Calculated properties

chromium iron cobalt germanide (CrFeCo4Ge2) [R-3m] / GGA-PBE (remark: doubtful: the average over energy may be far from the value at the Fermi level itself, and can even change the other way) / electronic density of states near the Fermi level (within about 0.2 eV): 0.420 states/eV per atom / spin polarization near EF: 49.53 %
hcp Tc [P63/mmc] / SevenNet-l3i5 (machine-learned potential) / V/N: 15 A^3/atom [expt.: volume = 14.30 Å³/atom (diffraction)]
Hf2S2TeSe [P3m1] / PBE+D3(BJ) / lattice parameter along the a axis: 3.690 Å / lattice parameter c: 48.72 Å / density ρ: 7.257 g/cm³ / mean distance to the closest neighbouring atom: 2.613 Å / shortest Se–neighbor distance in the first coordination shell: 2.673 Å / longest Se–neighbour distance in the first coordination sphere: 2.677 Å
beta-niobium subnitride, +2.4% (0001) biaxial strain / GGA-PBEsol / strain along the (0001) plane normal: -2.018 %
lanthanum ruthenium germanide (LaRu2Ge2) [I4/mmm], +2% (110) biaxial strain / GGA-PBEsol / V/N: 19 A^3/atom
ordered Sr0.5Ca0.5ZrO3 [Imm2] / r²SCAN / V/N: 14 A^3/atom
lead mercury telluride (PbHgTe2) [R-3m] / GGA-PBEsol / heat of formation: -0.2 eV per atom
Mg3Zn2O5 [C2/m], +0.8% biaxial strain in the (001) plane / GGA-PBE (remark: doubtful) / direction-averaged hole mass mh (harmonic mean): 0.999 m_0
intermetallic TiGaAl [I41md], uniaxial strain ∥ [001]: +3% / PET-OMAD-S (machine-learned potential) / energy relative to the unstrained structure: 6.566 meV atom⁻¹ / tension-positive uniaxial stress: 4.534 GPa
ordered Si0.5Sn0.5 [P63/mmc] / MACE-MPA-0 (machine-learned potential) / V/N: 23 A^3/atom
barium titanium vanadium sulfide (Ba2TiVS6) [P-3m1] / LDA / density ρ: 4.519 g/cm³ / mean distance to the closest neighbouring atom: 2.540 Å / lattice parameter along the a axis: 6.598 Å / lattice parameter c: 5.516 Å / average distance from the V site to its 6 nearest neighbors: 2.345 Å
intermetallic Sr2Cd4TlIn [R-3m] / WC / electronic density of states near the Fermi level (within about 0.2 eV): 0.397 states/eV per atom
intermetallic CoNiAl2 [P4/mmm] / GGA-PBE / lattice parameter along the a axis: 2.890 Å / lattice parameter c: 5.702 Å / density ρ: 5.984 g/cm³ / mean distance to the closest neighbouring atom: 2.484 Å
lead hafnium niobium oxide (Pb2HfNbO6) [P4/mmm], +1.5% (001) biaxial strain / GGA-PBEsol / V/N: 14 A^3/atom
ordered Hf0.25Zr0.25Ti0.5Si2 [Amm2], under biaxial strain of +2% in the (001) plane, other dimensions fixed / r²SCAN / mean distance to the closest neighbouring atom: 2.566 Å / shortest Ti–neighbor distance in the first coordination shell: 2.660 Å / longest Ti–neighbour distance in the first coordination sphere: 2.815 Å
potassium metaantimonate [Pnma] / GGA-PBEsol / total-energy difference E − E_R-3: 111.7 meV atom⁻¹
MnFe3Pt4 [I4/mmm] / PET-OMat-S (machine-learned potential) (remark: not the ground state) / V/N: 14 A^3/atom
cubic lead(II) titanate / GGA-PBEsol / theoretical Eg^dir: 1.577 eV
tantalum disulphide, nanosheet / GGA-PBE / electronic density of states near the Fermi level (within about 0.4 eV): 0.456 states/eV per atom / highest zone-center phonon frequency of the computed cell: 365.2 1/cm
nitratine (nitrate of soda), -3% (0001) biaxial strain / GGA-PBE (remark: without LO-TO splitting) / maximum zone-center phonon frequency (no LO-TO splitting): 1373 1/cm [expt.: NaNO3 (R-3c): highest zone-centre phonon = 1384 cm⁻¹ (powder, film, micro-Raman)]
sodium tungsten nitride (Na3WN3) [Cc], +1.5% (010) biaxial strain / GGA-PBEsol / electron band mass: 0.75 m_0
Ba2NiMoSe6 [Fm-3m], at 1.5 GPa / SevenNet-0 (machine-learned potential) / V/N: 25 A^3/atom
NbMo3C2N2 [Pm], under biaxial strain of -2.4% in the (010) plane, other dimensions fixed / r²SCAN / theoretical bandgap: 0.0 eV
intermetallic Ni2PdSn [Fm-3m], cell parameters taken from Ni2CuSn / GGA-PBE / net magnetization: 0.0 Bohr magnetons per atom